formula  symmetry  system  method  remark  top optical phonon [cm⁻¹]  observed
MgAuF3  Pm-3m  -  WC  without LO-TO splitting  547  -
Ge3ZrSn2O9  Cmmm  -  MACE-MPA-0 (machine-learned potential)  without LO-TO splitting  798  -
intermetallic AgNi2In  F-43m  -  DFT (PBEsol)  without LO-TO splitting  203  -
SiGe  P3m1  +1.5% (0001) biaxial strain, out-of-plane dimension fixed  GFN1-xTB (tight binding)  without LO-TO splitting  369  Si0.5Ge0.5 (diamond-type random alloy, Fd-3m): highest zone-centre phonon = 490 cm⁻¹ (film, 300 K, Raman scattering)